Calculations on ZrSn₂S₄Se₂ (Cm) ((010) in-plane biaxial strain of +0.75%) with r²SCAN+D3(BJ) yield a lattice constant a of 13.75 Å, a lattice constant b of 3.708 Å, a lattice constant c of 9.024 Å, a density of 4.602 g/cm³, a mean distance to the nearest neighbour of 2.582 Å and a shortest distance from Se to its first shell of neighbours of 2.651 Å.
With MACE-MPA-0 (machine-learned potential), we obtain for HfPt2Si2 (I4/mmm) (remark: without LO-TO splitting) a top optical phonon of 502 cm⁻¹.
With PET-MAD-S 1.6 (machine-learned potential), we obtain for the sodium yttrium bismuth selenide Na₂YBiSe₄ (P2/m) an energy of formation of -1.42 eV per atom.
Calculations on Ba₃AlO₄F (I4/mcm) with SevenNet-0+D3(BJ) (machine-learned potential) yield a shear modulus (Hill average) of 33.88 GPa, a Young's modulus (Hill average) of 89.35 GPa, an elastic constant C11 of 114.0 GPa, an elastic constant C12 of 64.76 GPa, an elastic constant C13 of 59.40 GPa and an elastic constant C33 of 146.6 GPa.
With HSE06, we obtain for WRu₂Zn intermetallic (Fm3̄m) (under 10 GPa pressure) a lowest optical phonon at the zone centre (negative if imaginary) of 154.4 cm⁻¹.
Calculations on SrMgCu₂Ga₂ intermetallic (P3̄m1) with PET-OMAD-S (machine-learned potential) yield a bulk modulus of 56 GPa.
With PBEsol, we obtain for Zn₄Hg₂Se₂TeS₃ (C2) (remark: without LO-TO splitting) a top optical phonon of 293 cm⁻¹.
In experiments on ZnS (P63mc), the band gap is 3.83 eV (8H). Calculations on 8H-zinc sulfide (P6₃mc) with optPBE-vdW yield a calculated smallest direct gap of 1.980 eV.
With HSE06, we obtain for PbSnSSe (R3m) a calculated band gap of 0.42 eV.
With PBEsol, we obtain for Cu₂GeS₂Te (Imm2) (-1% [010] uniaxial strain) a volume of 20.3 Å³ per atom.
Calculations on Ag4CuAu3As4 (I-42m) with HISS yield a calculated band gap of 0.00 eV.
With HSE06, we obtain for the zinc gallium tin nitride ZnGa₆SnN₈ (P4̄2m) a calculated band gap of 2.14 eV.
Calculations on Na2PbGeTe3Se (Cm) with PET-MAD-S 1.6 (machine-learned potential) yield a bulk modulus of 22 GPa.
With PBEsol, we obtain for NiCu₂ intermetallic (P3̄m1) (remark: without LO-TO splitting) a top optical phonon of 265 cm⁻¹.
With HSE06, we obtain for ZrTiCu intermetallic (I4mm) a lowest optical phonon at the zone centre (negative if imaginary) of 153.3 cm⁻¹.
In experiments on unstrained CdGeAs2 (I-42d), the band gap is 0.53 eV (0 K). Calculations on chalcopyrite CdGeAs2 (I-42d) (-3% uniaxial strain along [110]) with HSE06 yield a calculated smallest direct gap of 0.574 eV, an energy relative to the unstrained cell of 6.395 meV/atom and a uniaxial stress, positive in tension of -2.702 GPa.
With PBEsol, we obtain for Ni₃Rh intermetallic (Pm3̄m) a density of states within about 0.2 eV of the Fermi level of 1.706 states/eV per atom, a mean Fermi velocity of 2.382 10⁵ m/s, a spin polarisation near the Fermi level of -44.45 %, a shear modulus (Hill average) of 105.5 GPa, a Young's modulus (Hill average) of 275.3 GPa and an elastic constant C11 of 319.7 GPa.
In experiments on unstrained Ca3SiO (Imma), the band gap is 0.87 eV (powder, diffuse reflectance). With HSE06, we obtain for Ca3SiO (Imma) (-2% biaxial strain in the (001) plane) a calculated smallest direct gap of 0.481 eV, an energy relative to the unstrained cell of 7.960 meV/atom and a mean in-plane stress, positive in tension of -3.149 GPa.
With rVV10, we obtain for Sb₄Se₄BrCl₃ (Cm) an energy of formation of -0.61 eV per atom.
With LDA, we obtain for SrMg₄SO₄ (C2/m) (remark: doubtful: it includes the strain energy of another functional's geometry) an energy of mixing from SrMg4S5 and SrMg4O5 in the C2/m structure of 98.53 meV/atom.
Calculations on Ru₂IrAg intermetallic (Pmmm) with r²SCAN-L yield an energy of formation of 0.36 eV per atom.
Calculations on the barium strontium niobium oxide Ba₃SrNb₂O₉ (P3̄m1) (+1% [112̄0] uniaxial strain) with MACE-MPA-0 (machine-learned potential) yield an energy relative to the unstrained cell of 0.669 meV/atom and a uniaxial stress, positive in tension of 1.298 GPa.
Calculations on LaTiNi₂ intermetallic (Amm2) (at the lattice parameters of LaScNi₂) with PBEsol+DMFT yield a largest lasting moment of a d shell in the paramagnet of 0.295 μB, a largest instantaneous moment of a d shell of 1.660 μB and a mass enhancement of the quasiparticles of 1.264.
Calculations on ordered Ba₀.₅Ca₀.₅O (P4/mmm) with PET-OMAD-S (machine-learned potential) (remark: doubtful: the cell and its end members may not have kept one structure) yield an energy of mixing from BaO and CaO in the Fm-3m structure of 199.2 meV/atom.
Calculations on NaHS (sodium hydrosulfide) (I4/m) ((001) in-plane biaxial strain of +2.4%) with PBE0 yield a calculated smallest direct gap of 4.637 eV.
With PBEsol+U, we obtain for Si₃CO₈ (C2) a calculated band gap of 6.07 eV.
With PET-MAD-S 1.6 (machine-learned potential), we obtain for Cd₃Hg₂S₄Te (Imm2) (under 1 GPa pressure) a volume of 26.9 Å³ per atom.
With PBEsol, we obtain for CsKSe (C2/m) (on the lattice of CsTlSe) a lowest optical phonon at the zone centre (negative if imaginary) of 21.89 cm⁻¹, a mean electronic relative permittivity of 3.980 and a long-wavelength refractive index (mean over directions) of 1.995.
Calculations on HgZn₄SSe₄ (R3m) with PET-OMat-S (machine-learned potential) yield an energy of formation of -0.60 eV per atom.
Calculations on MgNbCu₄ intermetallic (F4̄3m) with PET-MAD-S 1.6 (machine-learned potential) yield a longitudinal speed of sound in a polycrystal of 5.364 km/s, a transverse speed of sound in a polycrystal of 2.800 km/s and an elastic Debye temperature of 391.1 K.
As measured, PdO (P42/mmc) has a volume of 12.23 Å³/atom (diffraction). Calculations on tetragonal palladium oxide with optB86b-vdW yield a volume of 12.6 Å³ per atom.
With TASK, we obtain for Al₆P₃SbAs₂ (Cm) a mean electron mass of 0.32 electron masses.